Simulation summary

| compound | space group | case | expt. | method | remark | result |
|---|---|---|---|---|---|---|
| NbSiCSn | R3m | - | - | rev-vdW-DF2 | - | electronic density of states near the Fermi level (within about 0.2 eV) 0.583 states/eV per atom; average band velocity magnitude at E_F 4.413 10⁵ m/s |
| Mn3TeO6 | R-3, No. 148 | -2.25% (11-20) biaxial strain | Mn3TeO6 (R-3): optical gap = 2.6 eV (from a plot for an indirect gap, at room temperature, by diffuse reflectance, on a powder) | HSE06 hybrid DFT | not the ground state | computed VBM–CBM gap 1.99 eV |
| Hf3ZrN4 | P2/m, No. 10 | - | - | DFT (PBEsol) | - | ρ 12.39 g/cm³; average nearest-neighbour interatomic distance 2.238 Å |
| MnNbO2S2 | Pm, No. 6 | P = 8 GPa | - | DFT (PBEsol) | - | V/N 13.1 Å³/atom |
| Cs2HfMgBr6 | P-3m1 | - | - | PET-OMat-S (machine-learned potential) | - | bulk modulus 12 GPa |
| GeSi3O8 | C2, No. 5 | biaxially strained by +1% in the (001) plane, cell otherwise fixed | - | DFT (PBEsol) | - | average electron effective mass 0.63 m_0 |
| Ca2Zr2Se3Te3 | Amm2, No. 38 | - | - | DFT (PBEsol) | - | ρ 4.882 g/cm³; average nearest-neighbour interatomic distance 2.787 Å; lattice parameter along the a axis 6.368 Å; b 6.976 Å; unit-cell edge length c 13.51 Å; average of the 12 shortest interatomic distances from the Ca site 3.688 Å |
| corundum-type In2O3 | - | +1% (0001) biaxial strain | - | DFT (PBE) | - | wavenumber of the lowest-lying optical phonon at the Brillouin zone centre (negative if imaginary) 116.1 cm⁻¹ |